First-principles data

r2SCAN gives CsMgBr3 (P63/mmc) a length of lattice vector a of 7.675 angstrom and a unit-cell edge length c of 6.522 angstrom.

PBEsol predicts that a neutral vacant oxygen site (5-fold site) in Dion–Jacobson layered perovskite CsSr2Nb3O10 (32-atom simulation cell, with respect to the elemental phases) has a defect formation enthalpy ΔH_f of 5.0 eV.

PET-OMat-S (machine-learned potential) gives a (110)-oriented CrIrAl2 surface (Fm-3m, no. 225) (4.2 Å thick film) an E_surf of 1.7 J/m^2.

HSE06 predicts that a neutral vacant ruthenium site in Ru2IrSi3 (P4/mmm, no. 123) (24-atom supercell) has an electronic density of states near the Fermi level (within about 0.4 eV) of 0.260 states/eV per atom.

r²SCAN-L predicts that silicon substituting for phosphorus (next to 3 Al and 1 In) in InAl2P2Sb (P3m1, no. 156) (x_Si = 12.5%) has an electronic density of states near the Fermi level (within about 0.4 eV) of 0.093 states/eV per atom.

MN12-SX gives Mg4Zn4S5Te3 (P3m1) a calculated maximum gap around the Fermi energy of 0.976 eV and a calculated occupied-unoccupied gap of 0.976 eV.

PET-OMat-S (machine-learned potential) predicts that Ni substituting for Ru in Ca2RuIr3Si4 (P-4m2) (1 in 4) has a substitutional energy of 0.2 eV.

HSE06 gives a neutral vacant yttrium site (next to 1 Ge, 2 P and 3 Te) in Y8GeP3Te4 (R-3m, no. 166) (32-atom simulation cell, with respect to the elemental phases) (remark: doubtful: it includes the strain energy of another functional's geometry) a defect formation enthalpy ΔH_f of 3.4 eV.

optB86b-vdW gives ordered Ag3In0.5Al0.5 (R-3, no. 148) an electronic density of states near the Fermi level (within about 0.2 eV) of 0.239 states/eV per atom.

vdW-DF3-opt1 predicts that the (010) surface of Ca2AuGe2 (C2/m) (8.9 Å film) has a WF of 3.6 eV.

r2SCAN gives manganese substituting for copper (site 1 of 4) in Pt4PdCu7 (P-3m1, no. 164) (x_Mn = 14.3%) a length of lattice vector a of 2.722 angstrom, a unit-cell edge length c of 25.28 angstrom, an average nearest-neighbor distance at the 12-coordinate dopant site of 2.705 angstrom and a relative change in mean atomic volume of 1.873 %.

PET-OMat-S (machine-learned potential) gives ruthenium substituting for indium (6-fold site) in Pt2In3 (P-3m1, no. 164) (sublattice concentration 1/18) a substitutional energy of 2.2 eV.

r2SCAN gives thallium substituting for gallium in ordered IrIn0.5Ga0.5 (P4/mmm, no. 123) (sublattice concentration 1/8) an electronic density of states near the Fermi level (within about 0.4 eV) of 0.306 states/eV per atom.

PBEsol gives the (100) surface of YFeSi (P4/nmm) (10.0 Å film) an E_surf of 1.9 J/m^2.

PBEsol gives a (10-10)-oriented CsSnBi surface (P63mc, no. 186) (4.0 Å thick film) an E_surf of 0.3 J/m^2.

PBEsol gives neutral yttrium on the potassium site (site 2 of 2) in K2YBiS4 (P2/m, no. 10) (32-atom supercell) (remark: doubtful) a net μ_spin per cell of 0.288 Bohr magnetons and a maximum spin magnetic moment on a single atom of 0.053 Bohr magnetons.

HSE06 gives Mn substituting for Ta (8-fold site) in Ta3Ru4Al (R-3m) (1 in 12) (remark: doubtful) a spin polarization near the Fermi level of 14.60 % and a net μ_spin per cell of 4.292 Bohr magnetons.

r2SCAN predicts that a neutral Mo vacancy in MoRh2Co (I4/mmm) (32-atom cell) has an electronic density of states near the Fermi level (within about 0.4 eV) of 0.806 states/eV per atom, a spin polarization near the Fermi level of -15.72 %, a net μ_spin per cell of 16.21 Bohr magnetons and a maximum spin magnetic moment on a single atom of 1.975 Bohr magnetons.

SevenNet-l3i5 (machine-learned potential) predicts that SrO2 (Immm, no. 71) has a cell volume per atom of 15 Å^3/atom. Measurements on SrO2 (I4/mmm) find a volume of 13.76 Å³/atom (diffraction).

r²SCAN+SOC predicts that Nb substituting for Zr in rock-salt ZrC (Fm-3m) (1 in 16) has a substitutional energy of 0.5 eV.

BLYP gives a neutral Ni-on-Nb antisite in NbNi2Al (P63/mmc) (32-atom cell) an electronic density of states near the Fermi level (within about 0.4 eV) of 0.656 states/eV per atom.

r2SCAN predicts that a neutral Sr interstitial in SrFeCr2O8 (P-3m1) (36-atom cell) (remark: doubtful) has a maximum host-atom displacement Δr_max of 0.295 angstrom.

PBEsol predicts that the (110) surface of LuPo (Fm-3m) (6.5 Å film) has an E_surf of 0.6 J/m^2.

SG4 gives Sc substituting for Ca (18-fold site) in Ca3Au9Sn2 (C2/m) (1 in 6) an electronic density of states near the Fermi level (within about 0.4 eV) of 0.401 states/eV per atom.

HISS predicts that Fe3Co2PtNi6 (P3m1, no. 156) (remark: doubtful: the cell isn't fully relaxed) has an electronic density of states near the Fermi level (within about 0.4 eV) of 0.379 states/eV per atom, a spin polarization near the Fermi level of -40.91 % and a maximum spin magnetic moment on a single atom of 3.465 Bohr magnetons.

mBEEF predicts that a (11-20)-oriented ordered Cd0.2Zn0.8S0.4Se0.6 surface (R3m, no. 160) (4.0 Å thick film) has an ionization potential (IP) of 6.4 eV.

MS0 predicts that a neutral interstitial helium atom in TlCu2InCl6 (R-3, no. 148) (40-atom simulation cell, with respect to the elemental phases) (remark: doubtful: it includes the strain energy of another functional's geometry) has a defect formation enthalpy ΔH_f of 0.1 eV.

PBEsol gives RhCo5Ni (R3m, no. 160) a softest optical mode frequency at q = 0 (negative if unstable) of 67.70 cm-1.

BEEF-vdW gives the (100) surface of LuCoH3 (Cmcm) (7.1 Å film) (remark: doubtful: it includes the strain energy of another functional's geometry) an E_surf of 1.5 J/m^2.

HSE06 gives As substituting for Sb (11-fold site) in Ti2Ru3Sb2 (R3m) (1 in 14) (remark: doubtful: it includes the strain energy of another functional's geometry) a substitutional energy of 0.2 eV.

HISS gives TaCo3 (I4/mmm, no. 139) a magnetic moment of 1.0 μ_B/atom.

HSE06 gives hydrogen substituting for oxygen (4-fold site) in GdNbO4 (C2/c, no. 15) (x_H = 12.5%) a calculated maximum gap around the Fermi energy of 3.144 eV, a calculated occupied-unoccupied gap of 1.721 eV, a net μ_spin per cell of 13 Bohr magnetons and a maximum spin magnetic moment on a single atom of 6.924 Bohr magnetons. Measurements on undoped GdNbO4 (monoclinic fergusonite, C2/c) find a band gap of 4.93 eV (powder, UV-vis diffuse reflectance).